First-principles data

Within DFT-PBEsol, Cd2Sc2O5 (R3m) is found to have a min. optical phonon freq. at Γ (imag. as negative) of 41.33 cm-1.

Within PBEsol+DMFT, F₆NiZr (Fm3̄m) (-1.5% (001) biaxial strain) is found to have a highest long-lived on-site d-electron moment in the paramagnetic (PM) phase of 1.927 Bohr magnetons and a largest instantaneous d-shell moment m_inst of 1.946 Bohr magnetons.

BCTa₂ (P3̄m1) (in the Ta₂CN lattice) was studied in HSEsol+SOC, where its calculated VBM–CBM gap equals 0.0 eV.

GeIn₂SnSr₃ (Imm2) was studied in BLYP, where its mean density of states in a window of roughly ±0.2 eV centred on E_F equals 0.316 states/eV per atom.

Within DFT-PBEsol, Ba₃O₆Ti₂ (I4/mmm) is found to have a volume per atom of 15 Å³ per atom.

Pt₂S₄SeSn₂Te₃ (Cm) was studied in rev-vdW-DF2 (remark: doubtful: it includes the strain energy of another functional's geometry), where its formation energy equals -0.3 eV per atom.

Within DFT (LDA), RbBrF2 (P63/mmc) (+1% biaxial strain in the (0001) plane) is found to have a volume per atom of 25 Å³ per atom.

CuInS₂ (P3m1) was studied in DFT-r2SCAN, where its volume per atom equals 19 Å³ per atom. In experiments on CuInS2 (I-42d), the volume is 21.04 Å³/atom (diffraction).

Within DFT-PBEsol, AlMg₂NaS₄ (I4̄2m) is found to have a formation energy of -1.3 eV per atom.

Within PET-MAD-S 1.6+D3(BJ) (machine-learned potential), BrC₃N (P2₁/m) (remark: without LO-TO splitting) is found to have a highest optical phonon frequency at Γ of 2299 cm-1.

Within r2SCAN+D3(BJ), Ca4TeSeF4 (Cmmm) is found to have a volume per atom of 18 Å³ per atom.

Mo₂Zn (P3̄m1) was studied in SevenNet-l3i5 (machine-learned potential), where its bulk modulus equals 181 GPa.

Within PET-OMat-S (machine-learned potential), MoTa₄Ti (C2/m) (-0.75% uniaxial strain parallel to [100]) (remark: without LO-TO splitting) is found to have a highest optical phonon frequency at Γ of 223 cm-1.

Within r2SCAN+D3(BJ), AsAt₃ (R3̄) (at p = 6 GPa) is found to have a min. optical phonon freq. at Γ (imag. as negative) of 42.42 cm-1.

Within DFT-r2SCAN, Fe₂P (diiron phosphide) (I4/mcm) is found to have a magnetic moment of 1.4 μB/atom. Experiment gives Fe2P (hexagonal Fe2P type, P-62m) a saturation moment per atom of 0.9567 μB (magnetisation).

Ba₂O₆ScZr (C2/m) (in the Ba₂YZrO₆ lattice) was studied in DFT-r2SCAN, where its min. optical phonon freq. at Γ (imag. as negative) equals 80.87 cm-1.